Calculated properties

Within DFT-PBEsol, Al2AsBi [R3m, rhombohedral] (on the lattice of Al2AsSb) is found to have a calculated E_gap of 0.00 eV.
CsCdAs [C2/m] was studied in DFT-r2SCAN, where its E_f equals -0.47 eV/atom.
Within r2SCAN+D4, KAgO2 [Cmcm, orthorhombic] is found to have a static εr of 6.5.
CdGaBiTe2Se2 [C2] was studied in SevenNet-l3i5 (machine-learned potential), where its Debye temperature derived from elastic moduli equals 121.1 K.
Within DFT-PBEsol, CsSnH2Br [Cm, monoclinic] is found to have a volume of 28.1 Å3/atom.
Within DFT-r2SCAN, NaAlSiSe4 [I-4, tetragonal] is found to have a hole effective mass (harmonic mean over directions) of 1.264 m₀.
Ba4Pd4Te3Se [Imm2, orthorhombic] (+3% biaxial strain in the (010) plane) was studied in PET-OMat-S (machine-learned potential) (remark: without LO-TO splitting), where its highest optical phonon frequency at Γ equals 127 1/cm.
Within r2SCANh+SOC, CdZn4Se4Te [R3m, rhombohedral] (at 0.5 GPa) is found to have a volume of 24.7 Å3/atom.
Within DFT-PBEsol, NbW3CN3 [P-6m2, hexagonal] is found to have an incompressibility of 392 GPa.
Within SevenNet-0 (machine-learned potential), Sr3SnO4 [Amm2, orthorhombic] (remark: without LO-TO splitting) is found to have a highest optical phonon frequency at Γ of 396 1/cm.
Cu2YGaSe4 [I-42m, tetragonal] was studied in MACE-MPA-0+D3(BJ) (machine-learned potential), where its volume equals 23.5 Å3/atom.
CdBe4S4Se [I-4m2] was studied in DFT-PBEsol, where its incompressibility equals 85 GPa.
Within DFT-r2SCAN, SrPtTeO6 [P312, trigonal] is found to have a lowest optical-branch frequency at the BZ center (negative for an imaginary mode) of 126.0 1/cm, an average electronic part of the relative permittivity of 4.059, a long-wavelength index of refraction (isotropic average) of 2.015 and a refractive index difference ne − no of -0.393.
Within OFR2, La2O2S [Pnnm, orthorhombic] is found to have a volume of 19.3 Å3/atom. When La2O2S (P-3m1) is measured, the volume is 19.70 Å³/atom (diffraction).
Within DFT-PBEsol, InGa5As6 [Pmm2] is found to have an E_f of -0.28 eV/atom.
Within DFT-r2SCAN, SrMg4 [I4/m, tetragonal] is found to have a density of states within about 0.2 eV of the Fermi energy of 0.439 states/eV per atom, an isotropically averaged Drude plasma energy of 4.771 eV, an ab-plane unscreened plasma frequency of 4.907 eV, a free-carrier plasma energy in the c direction of 4.485 eV, a directionally averaged resistivity–mean free path product of 17.34 10⁻¹⁶ Ω m² and a (ρλ)_ab of 16.57 10⁻¹⁶ Ω m².
Sr4AsP11 [P1, triclinic] was studied in DFT-PBEsol, where its calculated minimum direct band gap equals 1.244 eV.
GeSiS2Se2 [C2, monoclinic] was studied in DFT-HSE06, where its calculated minimum direct band gap equals 2.915 eV.
Within MACE-MPA-0 (machine-learned potential), CsHO [Cmc21, orthorhombic] (+3% biaxial strain in the (001) plane, other dimensions held) (remark: doubtful) is found to have an E_strain of 1.918 meV per atom and a mean in-plane stress (negative in compression) of 0.299 GPa.
Within DFT-r2SCAN, Cd2SeTe [R3m, rhombohedral] (+2% uniaxial strain along [0001]) is found to have an E_strain of 2.023 meV per atom and an axial stress under uniaxial loading (tensile positive) of 1.124 GPa.
SrNiF6 [R-3m, rhombohedral] was studied in PET-MAD-S 1.6 (machine-learned potential), where its volume equals 12.1 Å3/atom. In experiments on it, the volume is 12.02 Å³/atom (diffraction).
Within DFT-HSE06, MgCu2SiS2Se2 [Fmm2, orthorhombic] is found to have a calculated minimum direct band gap of 2.402 eV, a hole effective mass (harmonic mean over directions) of 0.559 m₀, a Voigt–Reuss–Hill shear modulus of 28.02 GPa, an aggregate Young's modulus Y (VRH) of 73.84 GPa, a Poisson's ratio (Hill) of 0.318 and a polycrystalline longitudinal sound velocity of 5.077 km/s.
L11 PtCu [R-3m] (at 9 GPa) was studied in rev-vdW-DF2, where its calculated E_gap equals 0.00 eV.
YAuTe2 [R-3m, rhombohedral] was studied in mTASK, where its hole effective mass (harmonic mean over directions) equals 0.362 m₀.